Simulation summary

In the lab, GeTe (Fm-3m) shows a volume of 27.16 Å³/atom (diffraction). Calculations on α-GeTe [R3m] with OFR2 yield a V/N of 26.5 Å^3/atom.
Calculations on K3Cr2P3S12 [P21/c] with PBE+U (remark: it relaxed far from the starting structure) yield a net magnetization of 0.30 Bohr magnetons per atom.
In the lab, CrB2 (P6/mmm) shows a = 2.969 Å (hexagonal). With DFT (PBE), we obtain for AlB2-type CrB2 [P6/mmm] an a-axis lattice constant of 2.956 Å and a lattice parameter c of 3.047 Å.
With DFT (PBEsol), we obtain for Heusler Rh2MnSn a formation enthalpy of -0.38 eV atom⁻¹.
Calculations on zircon-type YbVO4 with MS2 yield a formation enthalpy of -2.91 eV atom⁻¹.
Calculations on orthorhombic CrCl2 [Pnnm, #58] with vdW-DF2 yield a calculated E_g^dir of 1.14 eV.
Experimentally, BiSCl (Pnma) has a band gap of 1.89 eV (experimental value quoted from Springer Materials). Calculations on demicheleite-(Cl) (BiSCl) with PBE0 (remark: it relaxed far from the starting structure) yield a calculated E_g^dir of 3.40 eV.
In experiments on CeO2 (Fm-3m), the static permittivity is 26 (bulk). With r2SCAN+D4, we obtain for ceria (CeO2) [Fm-3m, #225] a low-frequency dielectric constant of 28.0.
Calculations on orthorhombic LaTe3 [Cmcm, #63] with rVV10 yield a V/N of 33.8 Å^3/atom.
Experimentally, FeS2 (Pa-3) has a static permittivity of 26.31 (infrared reflectivity oscillator fit). With r2SCAN+D3, we obtain for pyrite FeS2 a low-frequency dielectric constant of 18.6.
Measurements on Sr(OH)2 (Pnma) find a formation enthalpy of -968.9 kJ/mol (298 K). With rev-vdW-DF2, we obtain for orthorhombic Sr(OH)2 [Pnma, #62] a formation enthalpy of -1.93 eV atom⁻¹.
In the lab, NiFe2O4 (spinel, Fd-3m) shows a bulk modulus of 182 GPa. Calculations on inverse spinel NiFe2O4 [Imma, #74] with BEEF-vdW yield a K_0 of 165 GPa.